When TiCo2Al in P4/mmm, no. 123 is calculated with SevenNet-0 (machine-learned potential) (remark: without LO-TO splitting), the highest optical phonon frequency at Γ is 322 cm^-1.
We ran PBEsol on TaWMoAs3 in P3m1 (on the lattice of TaWMoP3) and found that its D(E) averaged from about 0.2 eV below to about 0.2 eV above E_F is 0.432 states/eV per atom, its ħω_p (directional average) is 4.625 eV, its Drude ħω_p (ab-plane component) is 4.293 eV, its ω_p ∥ c is 5.228 eV, its orientation-averaged ρλ product is 12.70 10⁻¹⁶ Ω m² and its bulk resistivity × MFP, basal plane is 13.78 10⁻¹⁶ Ω m².
We ran PBE on GdLaPd4 in F-43m, no. 216 (remark: doubtful) and found that its D(E) averaged from about 0.2 eV below to about 0.2 eV above E_F is 0.436 states/eV per atom and its spin polarization near the Fermi level is -25.13 %.
When K2GeWF12 in Cmmm, no. 65 is calculated with PET-MAD-S 1.6 (machine-learned potential) (remark: without LO-TO splitting), the highest optical phonon frequency at Γ is 772 cm^-1.
When CrB-type calcium monosilicide is calculated with PBEsol, the volume is 23.0 Å^3/atom. In experiments on it, the volume is 24.22 Å³/atom (diffraction).
We ran r2SCAN on sodium disilicate in Ccc2, no. 37 ((001) in-plane biaxial strain of +0.5%) and found that its CBM effective mass is 0.52 m0.
We ran PBE on TaW3Si8 in I4/mmm and found that its bulk modulus B_0 is 208 GPa.
We ran PBEsol on Pb2SiC in Cm and found that its ΔH_f is 0.71 eV atom⁻¹.
When Ba4PbTi5O15 in P4/mmm, no. 123 ((001) in-plane biaxial strain of +0.75%) is calculated with PET-MAD-S 1.6 (machine-learned potential), the volume is 12.7 Å^3/atom.
When pyrophanite (manganese titanate) is calculated with MS2, the highest spin magnetic moment among all atomic sites is 4.425 μ_B. Measurements on MnTiO3 (R-3) find an ordered moment of 4.55 μB (I, for Mn, neutron diffraction).
We ran LDA on ordered In0.8Ga0.2P in Cm, no. 8 ((010) in-plane biaxial strain of +1.5%) and found that its volume is 24.2 Å^3/atom.
We ran GW (G₀W₀@PBE) on YGaN2 in R-3m, no. 166 (keeping the ScGaN2 lattice) and found that its calculated minimum vertical band gap is 3.118 eV.
We ran LDA on GaB5N6 in P-62m, no. 189 and found that its hole effective mass (harmonic mean over directions) is 0.885 m0.
When Ga5AlAs6 in P3m1 is calculated with PBE+D3(BJ) (remark: doubtful: the gap is so narrow that the bands may be inverted), the CBM effective mass is 0.02 m0.
When ordered Mo0.5W0.5N in Pmm2, no. 25 is calculated with PBEsol, the D(E) averaged from about 0.2 eV below to about 0.2 eV above E_F is 0.508 states/eV per atom and the average Fermi velocity is 5.614 10⁵ m/s.
We ran PBE on zirconium nitride in P63/mmc, no. 194 ((10-10) in-plane biaxial strain of +2.25%) and found that its calculated E_gap is 0.00 eV. When unstrained ZrN (phase not stated) is measured, the band gap is 0 eV (metallic, no gap).
When WTiS4 in Imma, no. 74 (pressurized to 20 GPa) is calculated with GFN1-xTB (tight binding), the volume is 13.7 Å^3/atom.
We ran PBEsol on monoclinic hafnium oxide in P21/c, no. 14 (remark: doubtful: it includes the strain energy of another functional's geometry) and found that its ΔH_f is -3.70 eV atom⁻¹. Measurements on it find a formation enthalpy of -3.845 eV/atom (monoclinic, 298 K).
When ZrMoSe3Te in P3m1, no. 156 is calculated with r²SCAN+rVV10, the volume is 24.1 Å^3/atom.
When Hg2Nb2O7 in Fd-3m, no. 227 is calculated with PBEsol (remark: without LO-TO splitting), the highest optical phonon frequency at Γ is 861 cm^-1.
When body-centered cubic silver is calculated with PBE, the density of states at the Fermi energy is 0.284 states/eV per atom and the average Fermi velocity is 13.80 10⁵ m/s.
We ran PBE on ordered Mg0.75Zn0.25O in Pm-3m, no. 221 and found that its calculated minimum vertical band gap is 3.047 eV.
When NbMoSe4 in P-6m2, no. 187 is calculated with LDA, the D(E) averaged from about 0.2 eV below to about 0.2 eV above E_F is 0.473 states/eV per atom.
We ran PBE on TiTaCo8Cu2 in R3m (-1% uniaxial strain along [0001]) and found that its D(E) averaged from about 0.4 eV below to about 0.4 eV above E_F is 1.233 states/eV per atom, its spin polarization near the Fermi level is -47.60 % and its highest spin magnetic moment among all atomic sites is 0.994 μ_B.
We ran r2SCAN on IrCuAl5 in Cm, no. 8 and found that its Ir-site bond length averaged over the 11 nearest neighbours is 2.646 Å.
We ran LDA on ordered Ga0.75Al0.25As in Amm2, no. 38 (remark: without LO-TO splitting) and found that its highest optical phonon frequency at Γ is 370 cm^-1.
We ran PET-OMat-S (machine-learned potential) on ZnCdHg2S2Te2 in P3m1 (-2% biaxial strain in the (0001) plane) and found that its E(ε) − E(0) is 5.673 meV per atom and its mean in-plane stress σ_∥ (positive = tensile) is -1.559 GPa.
We ran PBE on Ge3C in R3m, no. 160 and found that its ΔH_f is 0.56 eV atom⁻¹.
We ran HSE06@PBE on Cs4SnGeBr12 in R-3m, no. 166 (shear strain of +2.25% between the [1-100] and [0001] directions) and found that its calculated E_gap is 2.01 eV.
We ran PET-OMat-S (machine-learned potential) on Hf2Ta3C5 in R-3m, no. 166 (-1% [1-100] uniaxial strain) and found that its volume is 11.6 Å^3/atom.
We ran SevenNet-0+D3(BJ) (machine-learned potential) on Li3SrInTe4 in P-43m, no. 215 and found that its volume is 32.8 Å^3/atom.
We ran r2SCAN on Pd6GeSi2 in P-62m, no. 189 ((0001) in-plane biaxial strain of +3%) and found that its lattice constant a is 6.729 Å, its unit-cell edge length c is 3.346 Å, its D_calc is 9.709 g/cm³, its average nearest-neighbor distance is 2.507 Å, its minimum first-shell coordination distance d_min of Si is 2.437 Å and its longest Si–neighbour distance in the first coordination sphere is 2.671 Å.